Calculated properties

Formula  Space group  Case  Method  Remark  Result  measured
Li4La3SbO8  I4mm, tetragonal  -  SevenNet-0 (machine-learned potential)  -  formation energy from the elements -2.4 eV per atom  -
Y2RhZn6(11-20) surface  P-3m1, trigonal  8.4 Å thick film  DFT-LDA  -  N(E) within ~0.2 eV of E_F 0.628 states/eV per atom  -
B2 YbZn  Pm-3m, cubic  aluminum incorporated on the zinc sublattice (AlZn), substitution level 1/16  r2SCAN meta-GGA  doubtful  N(E) within ~0.4 eV of E_F 4.111 states/eV per atom  -
Ti2PdS6  P-1  sheet, 1 layer  r2SCAN+D3(BJ)  -  formation energy from the elements -1.0 eV per atom  -
InAl7P6As2  Cm  -  HSE06 hybrid DFT  -  unit cell dimension a 25.83 Å; b 3.940 Å; cell parameter along the c axis 6.827 Å  -
PtNiAl2  Fm-3m, cubic  -  DFT (PBEsol)  -  lowest optical phonon frequency at Γ (imaginary shown as negative) 120.8 cm⁻¹  -
Co3Sn2  R-3m, rhombohedral  neutral cobalt on the tin site (CoSn) (6-fold site), 30-atom cell, Co-rich growth conditions  MACE-MPA-0 (machine-learned potential)  -  E_form 1.2 eV  -
Ni6CuAgAl4  I4/mmm  -  r2SCAN meta-GGA  -  formation energy from the elements -0.4 eV per atom  -
Nb3Ni5Sb5  C2, monoclinic  -  DFT (PBEsol)  -  lowest optical phonon frequency at Γ (imaginary shown as negative) 94.78 cm⁻¹  -
Cs2NaBiCl6  Fm-3m, cubic  -  B3PW91  -  calculated widest band gap in the vicinity of the Fermi level 5.092 eV; calculated gap between the highest occupied and lowest unoccupied levels 5.092 eV  optical gap = 3.1 eV (powder, diffuse reflectance)
MgTaRuIr  F-43m, cubic  -  DFT (PBEsol)  -  lowest optical phonon frequency at Γ (imaginary shown as negative) 155.6 cm⁻¹  -
CoRuCu10  Cm, monoclinic  -  PET-OMat-S (machine-learned potential)  -  formation energy from the elements 0.1 eV per atom  -
Ba2SrCaO4  P4/mmm, tetragonal  -  DFT (PBEsol)  doubtful: two programs disagree under PBEsol  mixing energy relative to Sr3CaO4 and Ba3CaO4 in the Pm-3m structure 27.88 meV per atom  -
Ti6O  Cmmm, orthorhombic  -  PBEsol+DMFT  -  largest persistent d-electron local moment in the paramagnet 0.160 Bohr magnetons; maximum instantaneous local moment of a d shell 1.657 Bohr magnetons; quasiparticle mass enhancement 1/Z 1.255  -
Hg3Zn5S4Se4  Pm, monoclinic  -  HSE06 hybrid DFT  -  calculated widest band gap in the vicinity of the Fermi level 1.445 eV; calculated gap between the highest occupied and lowest unoccupied levels 1.445 eV  -
LaZnSi  I-4m2  -  SOGGA  -  N(E) within ~0.4 eV of E_F 0.556 states/eV per atom  -
CuC2N3  Cmcm  Ge substituting for N (next to 1 C), 1 in 24  MS0  -  net spin magnetic moment per cell 1 Bohr magnetons; largest on-site spin moment 0.178 Bohr magnetons  -
Ru4FeGa5  P4/mmm  (110) surface, 8.4 Å film  N12  doubtful: it includes the strain energy of another functional's geometry  surface energy 1.9 J m-2  -
Pt5Ag6  -  slab model of the (100) surface, ~9 Å thick ({211} of the parent cubic lattice), outermost Pt replaced by Au  r2SCAN meta-GGA  -  N(E) within ~0.2 eV of E_F 0.401 states/eV per atom  -
Sc3Rh2In4  P-6, hexagonal  cadmium incorporated on the indium sublattice (CdIn) (12-fold site), substitution level 1/12  r2SCAN+SOC  doubtful: it includes the strain energy of another functional's geometry  substitution energy 0.6 eV  -
MnCoSe2  P-4m2, tetragonal  2D sheet, 2-layer-thick film  rVV10  doubtful  N(E) within ~0.2 eV of E_F 0.920 states/eV per atom; spin polarisation of the electronic states near the Fermi level -10.65 %; largest on-site spin moment 2.502 Bohr magnetons  -
ordered Hf0.5Zr0.5Se2  Pc, monoclinic  -  PET-OMAD-S (machine-learned potential)  -  mixing energy relative to ZrSe2 and HfSe2 in the Pca21 structure 0.342 meV per atom  -
HfTiPt2Se8  -  niobium incorporated on the platinum sublattice (NbPt) (site 1 of 2) in a sheet, substitution level 1/4  HSE06 hybrid DFT  -  ionization potential 5.6 eV  -
Bi2AsSe  R-3m  neutral As-on-Bi antisite, 28-atom cell  r2SCAN meta-GGA  -  N(E) within ~0.4 eV of E_F 0.462 states/eV per atom  -